DFT results

crystal & space group & method & remark & volume [Å³/atom] & observed \\
\hline
MnCrSc$_2$CSi$_2$ & Cm, monoclinic & SevenNet-l3i5 (machine-learned potential) & - & 14.2 & - \\
Ga$_3$AlIn$_2$Te$_5$Se & Cm, monoclinic & HSE06+D3 & - & 31.6 & - \\
Heusler SnPd$_2$Ti & - & r2SCAN & - & 16.5 & - \\
Ag$_3$Pd & P6$_3$/mmc, hexagonal & PET-MAD-S 1.6 (machine-learned potential) & - & 16.8 & - \\
Sn$_3$CaSe$_4$ & Pm-3m, cubic & PBEsol & - & 26.2 & - \\
CsKScInO4 & P-1 & PBEsol & - & 15.3 & - \\
SrGa$_2$S$_4$ (strontium thiogallate) & I422, tetragonal & HSE06 & doubtful: two programs disagree under PBEsol & 24.0 & - \\
AuCu$_2$Mg$_3$Ba$_3$ & P-6, hexagonal & r2SCAN & - & 28.9 & - \\
LiGaS2 & I-42d & PET-MAD-S 1.6+D3(BJ) (machine-learned potential) & - & 19.6 & LiGaS2 (Pna21): volume = 19.90 Å³/atom (diffraction) \\
BaPtAuBiSb & P21/m & PBEsol & - & 25.7 & - \\
VRuRhZn & F-43m & r²SCAN+SOC & - & 13.2 & - \\
ordered Mg$_{0.5}$Hg$_{0.5}$Te & P3m1, trigonal & PBEsol & - & 33.9 & - \\